DFT results

| Crystal | Space group | System | Theory | Remark | Result | expt. |
|---|---|---|---|---|---|---|
| Ni₃In₂Bi₂(001) surface | C2/m | 5.1 Å film | SevenNet-0 (machine-learned potential) | - | surface energy γ 0.2 J/m² | - |
| hexagonal MoSi₂ | - | - | r2SCAN meta-GGA | doubtful: it includes the strain energy of another functional's geometry | ΔHf -0.4 eV atom⁻¹ | MoSi2 (I4/mmm): formation enthalpy = -132 kJ/mol (298 K, Knudsen effusion) |